Simulation summary

crystal  symmetry  system  theory  remark  result  experiment
hexagonal ZnWN2  P6_3mc  -  GGA-PBEsol  -  density of states within about 0.2 eV of the Fermi level 0.042 states/eV per atom  -
orthorhombic ZrCuAl  Imma  in the TiCuAl lattice  HSE  -  density of states within about 0.2 eV of the Fermi level 0.357 states/eV per atom; spin polarisation near the Fermi level -2.90 %; largest spin moment on one atom 0.702 μB  -
D03 triiron aluminide  -  -  HSE  doubtful: the cells may be in different spin or electronic states, so their differences needn't come from the stated change  density of states within about 0.2 eV of the Fermi level 0.531 states/eV per atom; spin polarisation near the Fermi level -57.19 %; largest spin moment on one atom 3.114 μB  ordered moment 2.2 μB (for Fe, Fe_I site with eight Fe neighbours, ordered compound)
Zn4Cu3  I4/mmm  +1.5% uniaxial strain along [110]  HSE  -  density of states within about 0.2 eV of the Fermi level 0.196 states/eV per atom  -
rhombohedral Ca2Pd3Ga  R-3m  -  BEEF-vdW  -  density of states within about 0.2 eV of the Fermi level 0.432 states/eV per atom  -
trigonal Ga2Sb2NP3  P3m1  -  HSE  -  density of states within about 0.2 eV of the Fermi level 0.121 states/eV per atom  -
monoclinic Hg3Cu7  C2/m  -  GGA-PBEsol  -  density of states within about 0.2 eV of the Fermi level 0.277 states/eV per atom  -
orthorhombic Ni5ZnAl2  Cmmm  -  WC  -  density of states within about 0.2 eV of the Fermi level 0.296 states/eV per atom  -
orthorhombic Pt3Rh3Al2  Pmmm  in the Pt3Cu3Al2 lattice  GGA-PBEsol  -  density of states within about 0.2 eV of the Fermi level 0.782 states/eV per atom  -
Sc2PtCu2  I4/mmm  -0.8% uniaxial strain along [110]  GGA-PBEsol  -  density of states within about 0.2 eV of the Fermi level 0.382 states/eV per atom; energy relative to the unstrained cell 0.586 meV/atom; uniaxial stress, positive in tension -1.504 GPa  -
rhombohedral Ru2Cu3  R-3m  -  GGA-PBEsol  -  density of states within about 0.2 eV of the Fermi level 0.782 states/eV per atom; shear modulus (Hill average) 91.25 GPa; Young's modulus (Hill average) 239.8 GPa; elastic constant C11 386.0 GPa; elastic constant C12 169.1 GPa; elastic constant C13 119.9 GPa  -
Y4AlS3  I4/mmm  -  vdW-DF3-opt1  -  density of states within about 0.2 eV of the Fermi level 0.299 states/eV per atom  -
monoclinic Si7C  Pm  -  GGA-PBEsol  -  density of states within about 0.2 eV of the Fermi level 0.093 states/eV per atom  -
tetragonal Cr5Ir  P4/mmm  in the Co5Ir lattice  HLE17  -  density of states within about 0.2 eV of the Fermi level 1.316 states/eV per atom  -
rhombohedral TlMnF6  R-3  -  GGA-PBEsol  -  density of states within about 0.2 eV of the Fermi level 0.390 states/eV per atom; spin polarisation near the Fermi level 8.92 %; shear modulus (Hill average) 12.01 GPa; Young's modulus (Hill average) 21.32 GPa; elastic constant C11 19.84 GPa; elastic constant C12 -12.86 GPa  -
hexagonal CrPb2  P6_222  -  GGA-PBEsol  -  density of states within about 0.2 eV of the Fermi level 0.673 states/eV per atom; spin polarisation near the Fermi level -3.08 %; largest spin moment on one atom 3.510 μB  -
MoPd4Ag  Pmmm  -  optPBE-vdW  -  density of states within about 0.2 eV of the Fermi level 0.618 states/eV per atom  -
PtAl5  P-3m1  -  WC  -  density of states within about 0.2 eV of the Fermi level 0.390 states/eV per atom  -
A15 V3Co  -  uniaxial strain ε = -2% along [001]  GGA-PBEsol  -  density of states within about 0.2 eV of the Fermi level 0.778 states/eV per atom; energy relative to the unstrained cell 6.208 meV/atom; uniaxial stress, positive in tension -8.237 GPa  -
tetragonal LaAuCuGa2  P4/nmm  (001) plane strained biaxially by +0.5%  OFR2  -  density of states within about 0.2 eV of the Fermi level 0.569 states/eV per atom  -
hexagonal Nb3Hf3GeSi2  P-62m  in the Zr3Hf3GeSi2 lattice  GGA-PBEsol  -  density of states within about 0.2 eV of the Fermi level 0.529 states/eV per atom  -
D022 TaPd3  -  uniaxial strain ε = +1.6% along [100]  GGA-PBEsol  -  density of states within about 0.2 eV of the Fermi level 0.363 states/eV per atom; mean Fermi velocity 5.230 10⁵ m/s; energy relative to the unstrained cell 1.987 meV/atom; uniaxial stress, positive in tension 2.777 GPa  -
orthorhombic Co4PdFe  Pmm2  -  GGA-PBEsol  -  density of states within about 0.2 eV of the Fermi level 0.940 states/eV per atom; spin polarisation near the Fermi level -69.91 %; largest spin moment on one atom 2.699 μB; orbital moment of the most magnetic element 0.060 μB; shear modulus (Hill average) 94.91 GPa; Young's modulus (Hill average) 249.0 GPa  -
rhombohedral PbHg4SSe4  R3m  -  mBEEF  -  density of states within about 0.2 eV of the Fermi level 0.331 states/eV per atom  -
tetragonal ZnGeAs2 (zinc germanium diarsenide)  P-4m2  -  GGA-PBEsol  -  density of states within about 0.2 eV of the Fermi level 0.063 states/eV per atom; shear modulus (Hill average) 37.27 GPa; Young's modulus (Hill average) 94.60 GPa; elastic constant C11 120.2 GPa; elastic constant C12 32.68 GPa; elastic constant C13 51.23 GPa  -
orthorhombic SrCaPt2Al6  Amm2  -  M11-L  -  density of states within about 0.2 eV of the Fermi level 0.417 states/eV per atom  -
CoPtAuAgSn4  Cm  on the lattice of CoNiAuAgSn4  HISS  -  density of states within about 0.2 eV of the Fermi level 0.325 states/eV per atom  -
tetragonal UAsS  I4/mmm  -  PBEsol+SOC  doubtful  density of states within about 0.2 eV of the Fermi level 1.304 states/eV per atom; largest spin moment on one atom 1.421 μB; largest orbital moment on one atom, in size 1.825 μB  UAsS (P4/nmm): ordered moment 1.24 μB (for U, by neutron scattering)
cubic Ru6CoAg  Pm-3  -  GAM  -  density of states within about 0.2 eV of the Fermi level 1.476 states/eV per atom; spin polarisation near the Fermi level 2.54 %; largest spin moment on one atom 1.977 μB  -
Zr3Se2Te4  P-3m1  -1.5% biaxial strain in the (0001) plane  SOGGA  -  density of states within about 0.2 eV of the Fermi level 0.304 states/eV per atom  -
monoclinic Ni2AgSn6  C2/m  (001) plane strained biaxially by +1.5%, remaining dimensions unchanged  vdW-DF-cx  -  density of states within about 0.2 eV of the Fermi level 0.474 states/eV per atom  -
orthorhombic Sc5Sb  Cmmm  in the Ti5Sb lattice  optB88-vdW  -  density of states within about 0.2 eV of the Fermi level 1.332 states/eV per atom  -